DFT results

crystal; symmetry; case; functional; remark; result; lab value
Ca2BiIO6; R3; -; SevenNet-0 (machine-learned potential); -; enthalpy of formation -1.70 eV/atom; -
ScW2B6; P6/mmm; -; PET-OMat-S (machine-learned potential); -; "single-crystal elastic constant C44 192.2 GPa; Poisson's ratio (Voigt–Reuss–Hill average) 0.239; polycrystalline P-wave velocity 7.034 km/s; transverse acoustic velocity vT in polycrystalline form 4.122 km/s; θD from elastic constants 652.7 K"; -
Ag2CdGeSeTe3; Cm; -; DFT (PBEsol); -; enthalpy of formation -0.14 eV/atom; -
beta′-MoO3; P2_1/c; +4.5% shear, axes [010] and [001]; HSE06 hybrid DFT; -; computed direct gap Eg,dir 2.877 eV; MoO3 (orthorhombic alpha-MoO3, Pnma): smallest direct gap 3.2 eV (nanostructure, diffuse reflectance spectroscopy)
TiMoGe; Pmm2; -; TASK; -; near-Fermi-level density of states (DOS, window half-width ≈ 0.2 eV) 0.409 states/eV per atom; -
inverse perovskite Sc3InN; -; uniaxial [110] strain of -3.6%, laterally clamped; optB88-vdW; -; frequency of the lowest Γ-point optical mode (negative values denote imaginary frequencies) 149.0 cm⁻¹; -
LuAgSSe; R-3m; +3% (11-20) biaxial strain, out-of-plane dimension fixed; HISS; -; computed band gap 2.52 eV; -
Ag2SiTe3; Cmc2_1; -; DFT-LDA; -; hole eff. mass (directional harmonic avg.) 0.442 mₑ; -
Cs4Na2AsP; P-6m2; -; HSE06 hybrid DFT; doubtful: it relaxed to a cell whose proportions differ from the given one's by over 8%; enthalpy of formation -0.31 eV/atom; -
SrIrZn2; R3m; -4.5% biaxial strain in the (0001) plane; r2SCAN meta-GGA; -; frequency of the lowest Γ-point optical mode (negative values denote imaginary frequencies) 41.19 cm⁻¹; -
HfTiCu; I4mm; -; DFT (PBEsol); -; θD from elastic constants 323.5 K; -
PdSbSe; Pmn2_1; -; PET-MAD-S 1.6 (machine-learned potential); -; frequency of the lowest Γ-point optical mode (negative values denote imaginary frequencies) 66.42 cm⁻¹; -